First-principles data

With HSE06, we obtain for lanthanum zinc titanate [Fm$\bar{3}$m] a theoretical least direct gap of 4.55 eV. In experiments on La2ZnTiO6 (P21/c), the band gap is 3.9 eV (powder, diffuse reflectance).
Calculations on gadolinium oxybromide [Pmmn] with r²SCAN+rVV10 yield a theoretical least direct gap of 4.11 eV.